DFT results

| crystal | space group | system | functional | calculated bandgap energy [eV] | lab value |
|---|---|---|---|---|---|
| NaMo6Se8 | R-3, no. 148 | - | r2SCAN+rVV10 | 0.00 | - |
| YNbO4 | P-4m2, no. 115 | at 3 gigapascals | HSE06@PBE | 3.79 | YNbO4 (C2/c) at ambient pressure: band gap 4.4 eV (transmittance) |
| β-Si3N4 | - | - | HSE06@PBE | 5.79 | Si3N4 (amorphous): band gap 5.0 eV (stoichiometric) |
| KLiCu2Te2 | P-3m1, no. 164 | - | LAK | 1.30 | - |